Calculated properties

Al3PAsSb (space group Imm2), on the lattice of Ga3PAsSb | GGA-PBE | calculated band gap 1.03 eV
In2Al2PBi3 (space group Pmm2), +2.25% shear strain between [001] and [100] | GGA-PBEsol | calculated band gap 0.00 eV
Cd2InGa3O8 (space group R-3m), +1.2% biaxial strain in the (0001) plane | HSE06@PBE | calculated band gap 2.83 eV
SrCaO2 (space group P-6m2) | GW (G₀W₀@PBE) | calculated band gap 4.86 eV
NiCuAl2 (space group P4/mmm), -1% biaxial strain in the (100) plane | GGA-PBEsol | calculated band gap 0.00 eV
Ge4SSe2Te (space group Pm), -1% biaxial strain in the (001) plane | rev-vdW-DF2 | calculated band gap 0.33 eV
Hf2Ti3N5 (space group R-3m), +2.4% uniaxial strain along [0001] | GGA-PBEsol | calculated band gap 0.00 eV
SiSe2 (space group Ibam) | r2SCAN+D3(BJ) | calculated band gap 2.04 eV [lab value: SiSe2 (phase not stated): band gap = 2.4 eV]
MgTe (space group P63/mmc), at 8 GPa | HSE06@PBE | calculated band gap 1.37 eV [lab value: MgTe (F-43m) at ambient pressure: band gap = 3.6 eV]
YScAl2N4 (space group Pmm2), -2% biaxial strain in the (001) plane | HSE03 | calculated band gap 1.53 eV
tetragonal SrHfO3 (space group I4/mcm) | optB88-vdW | calculated band gap 4.22 eV [lab value: SrHfO3 (cubic perovskite, Pm-3m): band gap = 6.1 eV]
Ba2TiSnO6 (space group Fm-3m) | GGA-PBEsol | calculated band gap 2.87 eV
SrBaRu2O6 (space group P4/mmm) | DFT-LDA | calculated band gap 0.00 eV
TaRuIrCo (space group Pmmm), -0.5% biaxial strain in the (100) plane | revTPSS | calculated band gap 0.00 eV
Na3NbSe4 (space group I-43m) | r²SCAN | calculated band gap 1.58 eV
Sn3SiTe8 (space group P-3m1) | revPBE+D3(BJ) | calculated band gap 0.00 eV
SnSi2 (space group C2/m) | PBE0@PBE | calculated band gap 1.33 eV
Mg14AlBi (space group P-6m2) | GGA-PBE | calculated band gap 0.00 eV
cubic perovskite BaZrO3, +2.4% biaxial strain in the (110) plane | GW (G₀W₀@PBE) | calculated band gap 4.20 eV [lab value: unstrained BaZrO3 (cubic perovskite, Pm-3m): band gap = 5.33 eV]
Al2GaP3 (space group Cc), -1.5% biaxial strain in the (001) plane | AM05 | calculated band gap 1.37 eV
YAlTaNbO8 (space group P2), on the lattice of YScTaNbO8 | HSEsol | calculated band gap 4.69 eV
SnSiN2O (space group Cc) | HSE06+D3(BJ)-ATM | calculated band gap 3.77 eV
WGeSi (space group Cm), -1.6% uniaxial strain along [001] | GGA-PBEsol | calculated band gap 0.00 eV
Ge3Si5C5Sn3 (space group R3m), +4.5% biaxial strain in the (0001) plane | GGA-PBE | calculated band gap 0.00 eV